Computed values

Sc2TlC (R-3m) | r2SCAN meta-GGA | formation energy -0.6 eV per atom
Be1 Si1 Th1 (10-13) surface (P63/mmc) | r2SCAN meta-GGA | work function 3.5 eV
dysprosium borate (Pnma) | HSE06 hybrid DFT (remark: 4f levels left out) | theoretical least direct gap 6.63 eV
Ag1 Hf2 La1 N4 (01-11) surface (P-3m1) | r2SCAN meta-GGA | surface energy 1.1 J/m²
As2 Mo3 Te2 (R3m) | anisotropic Eliashberg theory in r²SCAN | superconducting temperature by anisotropic Eliashberg theory in r2SCAN 0.4 K
La1 Sb2 Se6 Y1 (001) surface (P21/c) | r2SCAN meta-GGA | surface energy 0.3 J/m²
La4 Tl3 (I4/mmm) | r2SCAN meta-GGA | bulk modulus 43 GPa
B4 Ca1 Mn1 (Cmmm) | r2SCAN meta-GGA | largest atomic moment 2.07 μB | magnetisation 0.00 T | size of the spin polarisation at Fermi level 0.00 % | lead of parallel spins over the best other order -109 meV per magnetic atom
Γ-Fe4Zn9 | r2SCAN meta-GGA | bulk modulus 109 GPa
La4 O12 Ti3 (R-3) | r²SCAN, of the electrons alone, at long wavelengths | birefringence 0.152 | refractive index 2.345
As1 Cs1 O3 Sr1 (P213), temperature: 300 | Boltzmann equation in the hybrid HSE06 | mean lattice thermal conductivity at 300 K by the Boltzmann equation in HSE06 0.62 W/(m K) | lattice thermal conductivity in its worst direction at 300 K by the Boltzmann equation in HSE06 0.62 W/(m K) | ratio of the best direction's lattice thermal conductivity to the worst's at 300 K by the Boltzmann equation in HSE06 1.00 | mean width of the phonons, as a share of their frequency, at 300 K by the Boltzmann equation in HSE06 4.75 % | share of the lattice thermal conductivity that is tunnelling between modes at 300 K by the Boltzmann equation in HSE06 28.29 %
Co4 Ge3 In1 (R3) | r2SCAN meta-GGA | density 8.96 g/cm³ | energy above competing phases 139 meV/atom | cohesive energy 4.06 eV/atom | states at Fermi level 0.22 per eV per atom
B2 C1 W3 (Cmcm) | r²SCAN+D4, with independent particles | film's extinction coefficient k at 248 nm 2.72 | film's refractive index n at 248 nm 2.65
La2 Pb2 Pt1 Sr2 Zn1 (P-4m2) | r2SCAN meta-GGA | volume 30 Å³ per atom
zinc-blende gallium antimonide (F-43m) | HSE06 hybrid DFT | theoretical least direct gap 0.75 eV | theoretical band gap with spin-orbit coupling 0.51 eV | density 5.50 g/cm³ | energy above competing phases -252 meV/atom [expt.: band gap = 0.72 eV (sphalerite), band gap = 0.73 eV (zincblende, 300 K), density = 5.619 g/cm³ (single crystal, 293 K)]
Tl2In2Ga2Te9 (P-4), temperature: 600, bands: hse06, carriers: electrons, doping: 19 | strained cells' levels (r²SCAN, without spin-orbit coupling) | electrons' deformation potential 1.1 eV
Co1 Mn1 Si3 (Pbcn) | r2SCAN meta-GGA | shear modulus 130 GPa | Young's modulus 321 GPa
BaPt2Au (R-3m) | DFT (PBEsol) | net magnetic moment 0.0 μB per atom
Cs8 Hg1 In6 Tl4 (R3c), temperature: 300 | Boltzmann equation in r²SCAN+rVV10 | mean lattice thermal conductivity in r2SCAN with dispersion forces at 300 K 0.21 W/(m K) | lattice thermal conductivity in its worst direction at 300 K by the Boltzmann equation in r2SCAN 0.20 W/(m K) | ratio of the best direction's lattice thermal conductivity to the worst's at 300 K by the Boltzmann equation in r2SCAN 1.11 | mean width of the phonons, as a share of their frequency, at 300 K by the Boltzmann equation in r2SCAN 6.05 % | share of the lattice thermal conductivity that is tunnelling between modes at 300 K by the Boltzmann equation in r2SCAN 34.36 %
Hg1 Sb3 Zn2 (P21/c) | r2SCAN meta-GGA (remark: without scattering by electrons) | lattice thermal conductivity along a at 300 K by the Boltzmann equation in r2SCAN 0.52 W/(m K) | lattice thermal conductivity along b at 300 K by the Boltzmann equation in r2SCAN 0.64 W/(m K) | lattice thermal conductivity along c at 300 K by the Boltzmann equation in r2SCAN 1.04 W/(m K) | mean lattice thermal conductivity with one isotope of each element at 300 K by the Boltzmann equation in r2SCAN 0.74 W/(m K) | lattice thermal conductivity in its best direction at 300 K by the Boltzmann equation in r2SCAN 1.04 W/(m K)
Ag2 K1 S4 Sb1 (I222) | r2SCAN meta-GGA | volume 26 Å³ per atom [expt.: Ag2 K1 S4 Sb1 (I-42m): volume = 25.01 Å³/atom (diffraction)]
normal spinel magnesium orthotitanate (Fd-3m) | r²SCAN+U | shear modulus 88 GPa | Young's modulus 225 GPa
Ca1 Cl3 F2 Na1 Sn1 (Cm) | r2SCAN meta-GGA | density 2.65 g/cm³ | energy above competing phases 151 meV/atom | cohesive energy 3.91 eV/atom
Fe2 Ni1 O6 Pd1 (R3) | r²SCAN+U | formation energy -1.2 eV per atom
ThNBr (P4/nmm) | revTPSS | volume 21 Å³ per atom
H1 Pt1 Y1 (Cmcm) | r2SCAN meta-GGA | formation energy -0.9 eV per atom
NO2F (Cc), (100) surface | r²SCAN+rVV10 | surface energy 0.1 J/m²
Ga8 Pd1 Sc2 (100) surface (P4/mmm) | r2SCAN meta-GGA | surface energy 1.0 J/m²
KNaZnIn2O5 (P3m1), wavelength: 248, thickness: 2000, diameter: 50, bias: 3, gap: HSE06, bands: semilocal | HSE06, with r²SCAN's spin-orbit correction | theoretical band gap in the photodiode 2.98 eV
Ir2 K1 Ni1 S6 (P-31m) | r2SCAN meta-GGA | density 4.70 g/cm³ | energy above competing phases 68 meV/atom | cohesive energy 4.33 eV/atom | states at Fermi level 0.51 per eV per atom
Bi2Ge3Te6 (R-3m) | r²SCAN+rVV10 | theoretical band gap 0.7 eV [expt.: band gap = 0.24 eV (0 K)]
Ge7 Li17 Mg5 Pd7 Te4 (R3m) | r²SCAN+rVV10 | shear modulus 29 GPa | Young's modulus 75 GPa